* monoclinic In2Sc2YN5 (space group C2/c): r2SCAN meta-GGA crystal density 6.297 g/cc, average nearest-neighbor distance 2.264 Å, a 5.673 Å, cell length b 16.56 Å, c lattice constant 5.673 Å, conventional unit-cell parameter β 108.7 deg
* orthorhombic AgNi3 (space group Pmm2): r2SCAN meta-GGA crystal density 9.569 g/cc, average nearest-neighbor distance 2.481 Å, a 2.584 Å, cell length b 4.159 Å, c lattice constant 4.585 Å, Ni-site bond length averaged over the 12 nearest neighbours 2.587 Å
* orthorhombic VTiHf2O8 (space group Immm): r2SCAN meta-GGA crystal density 7.164 g/cc, average nearest-neighbor distance 1.963 Å
* D022 Pd3V: r2SCAN meta-GGA (remark: not the ground state) crystal density 10.59 g/cc, average nearest-neighbor distance 2.728 Å, a 3.858 Å, c lattice constant 7.801 Å, Pd-site bond length averaged over the 12 nearest neighbours 2.738 Å [experiment: a = 3.847, c = 7.753 Å (diffraction)]
* tetragonal Na2CsAsO4 (space group I-42m): DFT (PBEsol) crystal density 3.938 g/cc, average nearest-neighbor distance 2.038 Å, a 5.884 Å, c lattice constant 7.742 Å, As-site bond length averaged over the 4 nearest neighbours 1.723 Å
* cubic cobalt monogermanide (space group F-43m): r2SCAN meta-GGA crystal density 6.172 g/cc, average nearest-neighbor distance 2.257 Å, a 5.212 Å, smallest separation between any cobalt atom and another atom 2.257 Å [experiment: CoGe (Ni3Sn4 type, C2/m): density 8.24 g/cm³ (pycnometric)]
* tetragonal Pd5YSe (space group P4/mmm): r2SCAN meta-GGA crystal density 9.575 g/cc, average nearest-neighbor distance 2.663 Å, a 4.123 Å, c lattice constant 7.141 Å, Se-site bond length averaged over the 8 nearest neighbours 2.568 Å
* rhombohedral Hg3Be2SSe4 (space group R3m): r2SCAN meta-GGA crystal density 6.804 g/cc, average nearest-neighbor distance 2.372 Å, a 3.995 Å, c lattice constant 51.27 Å, Be-site bond length averaged over the 4 nearest neighbours 2.333 Å